## ordered HgS0.5Se0.5 [Cm]
PET-OMAD-S (machine-learned potential) results
enthalpy of formation: -0.19 eV atom⁻¹

## clinopyroxene magnesium metagermanate [C2/c]
SevenNet-0 (machine-learned potential) results
enthalpy of formation: -2.18 eV atom⁻¹
observed: MgGeO3 (phase not stated): formation enthalpy = -1208.3 kJ/mol (298 K)

## Al2B2N3P [Amm2]
DFT (PBE) results
remark: doubtful: it includes the strain energy of another functional's geometry
enthalpy of formation: -0.47 eV atom⁻¹

## scandium indium nitride (Sc5In2N7) [C2/m]
SevenNet-0 (machine-learned potential) results
enthalpy of formation: -1.32 eV atom⁻¹

## calcium selenate [F-43m]
DFT (PBEsol) results
enthalpy of formation: -1.26 eV atom⁻¹
observed: CaSeO4 (phase not stated): formation enthalpy = -265.25 kcal/mol (298 K)

## TiOS [Cmmm]
r2SCAN meta-GGA results
remark: doubtful: it includes the strain energy of another functional's geometry
enthalpy of formation: -2.26 eV atom⁻¹

## copper zinc gallium antimonide (CuZnGaSb2) [Pmmm]
DFT-LDA results
remark: doubtful: it includes the strain energy of another functional's geometry
enthalpy of formation: 0.30 eV atom⁻¹

## RuNi3Si4 [Pm]
DFT (PBEsol) results
remark: doubtful: it includes the strain energy of another functional's geometry
enthalpy of formation: -0.60 eV atom⁻¹

## Sc2Al5BN8 [P3m1]
MACE-MPA-0 (machine-learned potential) results
enthalpy of formation: -1.28 eV atom⁻¹

## ordered Sn0.2Si0.8C [R3m]
DFT (PBE) results
enthalpy of formation: 0.05 eV atom⁻¹

## niobium gallium carbide MAX phase [P6_3/mmc]
DFT (PBEsol) results
enthalpy of formation: -0.63 eV atom⁻¹

## barium lead zirconium oxide (BaPbZr2O6) [Pmm2]
DFT (PBEsol) results
enthalpy of formation: -2.99 eV atom⁻¹

## tantalum vanadium selenide (TaVSe5) [Pm]
DFT (PBE) results
remark: doubtful: it includes the strain energy of another functional's geometry
enthalpy of formation: -0.41 eV atom⁻¹

## indium gallium phosphide (InGa2P3) [Cmc2_1]
DFT (PBEsol) results
enthalpy of formation: -0.33 eV atom⁻¹

## ordered Ta0.5Nb0.5Bi [Cm]
WC results
enthalpy of formation: 0.46 eV atom⁻¹

## ScGaN2 [P3m1]
DFT (PBE) results
enthalpy of formation: -1.01 eV atom⁻¹

## CuGe2SnO5 [P3m1]
rev-vdW-DF2 results
enthalpy of formation: -1.08 eV atom⁻¹

## intermetallic V2Al9Pb3 [P-3m1]
DFT (PBE) results
enthalpy of formation: 0.20 eV atom⁻¹

## lead hafnium titanium oxide (Pb2HfTiO6) [Amm2]
DFT (PBEsol) results
enthalpy of formation: -2.53 eV atom⁻¹

## ruthenium cobalt nickel silicide (RuCoNiSi6) [P3m1]
DFT (PBE) results
enthalpy of formation: -0.38 eV atom⁻¹

## PtCo3GeS2 [R-3m]
RPBE results
remark: doubtful: it includes the strain energy of another functional's geometry
enthalpy of formation: 0.06 eV atom⁻¹

## Suzuki-type Li6MgCl8
MS2 results
enthalpy of formation: -1.94 eV atom⁻¹

## ordered Sn0.5Ge0.5Te [Fd-3m]
LAK results
remark: doubtful: it includes the strain energy of another functional's geometry
enthalpy of formation: 0.04 eV atom⁻¹

## yttrium tantalate [P-4m2]
DFT (PBEsol) results
enthalpy of formation: -3.14 eV atom⁻¹
observed: YTaO4 (M' monoclinic, P2/c): formation enthalpy = -2067 kJ/mol (powder, 298 K, oxide melt solution calorimetry with literature oxide enthalpies)